DFT results

SiSn [I-4, No. 82] was studied in DFT-HSE06, where its theoretical band gap equals 1.0 eV.

Within DFT-HSE06, SiGe7 [Cm, No. 8] is found to have a theoretical band gap of 0.5 eV.

Hf3Ti3CoSeS [P-6, No. 174] was studied in DFT (LDA), where its theoretical band gap equals 0.0 eV.

Ti6Nb3FeRu2 [Cmmm, No. 65] (-3% [100] uniaxial strain) was studied in DFT-HSE06, where its theoretical band gap equals 0.0 eV.

BaSrPt2Sn6 [Amm2, No. 38] was studied in HSEsol, where its theoretical band gap equals 0.0 eV.

Sr3Ga2As4 [C2/m, No. 12] was studied in DFT-PBEsol, where its theoretical band gap equals 0.0 eV.

Within PBEsol0, Pd2Si5GeP4 [P1] (-4.5% uniaxial strain along [010]) is found to have a theoretical band gap of 1.1 eV.

Na3VTe4 [P-43m, No. 215] (constrained to the Ag3VTe4 lattice) was studied in B1WC, where its theoretical band gap equals 1.7 eV.

Within HISS, MoCrSb4 [Cm, No. 8] (+2.4% biaxial strain parallel to (001)) is found to have a theoretical band gap of 0.0 eV.

CsKOsO4 [I-4, No. 82] was studied in DFT-HSE06, where its theoretical band gap equals 2.5 eV.

ScSbS2 [C2/c, No. 15] was studied in DFT-HSE06, where its theoretical band gap equals 0.0 eV.

Within r2SCAN+rVV10, PtNiGeSi [P4mm, No. 99] is found to have a theoretical band gap of 0.0 eV.

Within DFT-HSE06, Pb3Be3S2Se4 [Cm, No. 8] (-0.75% [010] uniaxial strain) is found to have a theoretical band gap of 1.6 eV.

Within HSE12s, Zn4Sn3SiP8 [C2, No. 5] (+2.4% biaxial strain parallel to (001)) is found to have a theoretical band gap of 1.7 eV.

Within MS-B86bl, eta-AuSn4 [Ccce, No. 68] is found to have a theoretical band gap of 0.0 eV.

Within DFT-HSE06, InGaS3 [P61, No. 169] (+1% biaxial strain parallel to (0001)) is found to have a theoretical band gap of 3.2 eV. Experimentally, unstrained InGaS3 (P61) has a band gap of 2.73 eV (imaging spectroscopic ellipsometry).

BTe [Fmm2, No. 42] was studied in CAM-B3LYP, where its theoretical band gap equals 4.7 eV.

Within HSEsol, MgAl2TiO6 [P-3m1, No. 164] is found to have a theoretical band gap of 1.2 eV.

Within rMS-RPBEl, PuIn2 [P6/mmm] (remark: not the ground state) is found to have a theoretical band gap of 0.0 eV.

Within rev-vdW-DF2, ScSb3Se4TeS [Pm] (at 4.5 GPa) (remark: doubtful: the gap is so narrow that the bands may be crossed or inverted) is found to have a theoretical band gap of 0.0 eV.

Within HSEsol, tetragonal TiRh is found to have a theoretical band gap of 0.0 eV. When TiRh (phase not stated) is measured, the band gap is 0 eV (a metal, no gap).

BaSi7P10 [P1] (+1.6% biaxial strain in the (001) plane) was studied in PBEsol+D3, where its theoretical band gap equals 0.7 eV.

Within DFT-HSE06, TaV3Au8 [Immm, No. 71] is found to have a theoretical band gap of 0.0 eV.

Within r2SCAN+rVV10, MnC18N5H16O4 [P-1, No. 2] ([001] axis strained by +4.5%, remaining dimensions unchanged) is found to have a theoretical band gap of 1.4 eV.

Within evGW@r2SCAN, PbCu2TiS4 [I222, No. 23] (at 3 gigapascals) is found to have a theoretical band gap of 0.7 eV.

HfZn3AlGa2 [C2/m] (C2/m order with 67% unlike pairs) was studied in DFT-HSE06, where its theoretical band gap equals 0.0 eV.

Within PBEsol+DMFT, Y2Pd2O5 [P42/m] is found to have a theoretical band gap of 1.6 eV.

Within DFT-HSE06, SrSnS3 [Cmcm, No. 63] is found to have a theoretical band gap of 1.2 eV.

Within MGGAC, C6H4BrNO [P21/c, No. 14] is found to have a theoretical band gap of 3.3 eV.

Within WC, TeS [P1, No. 1] (at 1.5 gigapascals) is found to have a theoretical band gap of 0.4 eV.

MgHg5Te6 [P3m1, No. 156] (+1.5% [11-20] uniaxial strain) was studied in DFT-HSE06, where its theoretical band gap equals 0.2 eV.

Within r2SCAN+D3(BJ), C4O2S4 [P21/c, No. 14] is found to have a theoretical band gap of 2.7 eV.